Computed values

With r2SCAN, we obtain for CsReCl6 in R-3 an average volume per atom of 29 Å³ per atom. Calculations on GdAg2 in I4/mmm with r2SCAN yield an average volume per atom of 22 Å³ per atom. Measurements on it find a volume of 21.84 Å³/atom (diffraction). Calculations on AlBAs2 in P-4m2 with PET-OMat-S (machine-learned potential) yield an average volume per atom of 18 Å³ per atom. Calculations on Zr4NbGa3 in I4/mcm with MACE-MPA-0 (machine-learned potential) yield an average volume per atom of 19 Å³ per atom.